Simulation summary

Calculations on threefold-coordinated oxygen vacancy adjacent to Si in HfO2 at Δμ(O) = −2 eV with VASP (PBEsol, Makov-Payne) yield a trap depth of the first electron of 1.07 eV, an E_relax for the first trapped electron of 1.01 eV, an optical detrapping energy of the first captured electron of 2.08 eV and a binding energy Eb of 0.855 eV. With DFT-r2SCAN, we obtain for DyAcSi [Pnma] an enthalpy of formation of -0.6 eV/atom. Calculations on Sr2GaSbO6 [Fm-3m] with DFT (LDA) yield a theoretical electronic band gap of 1.4 eV. Measurements on Sr2GaSbO6 (B-site ordered tetragonal double perovskite, I4/m) find a band gap of 3.83 eV (powder, 300 K, diffuse reflectance). Calculations on ScRuP [P-62m] with DFT-r2SCAN yield a V/N of 15 A^3/atom. Calculations on CuFe2S6 [P2_12_12] with r²SCAN+rVV10 yield a total magnetic moment per atom of 0.0 μB/atom. Calculations on Pt2Ga2Pb [P63/mmc] with DFT-r2SCAN yield a ρ of 12.61 g/cm3, a cohesive energy per atom of 4.49 eV/atom and a DOS at the Fermi level of 0.32 per eV per atom. Calculations on cubic CaSiO3 perovskite [Pm-3m] with evGW0 from r²SCAN yield a smallest direct gap from eigenvalue self-consistent GW0 of 8.69 eV. Calculations on the (112) CaBeSi surface [I4_1md] (another cut of the same face) with DFT-r2SCAN yield a surface energy per unit area of 1.0 J m-2.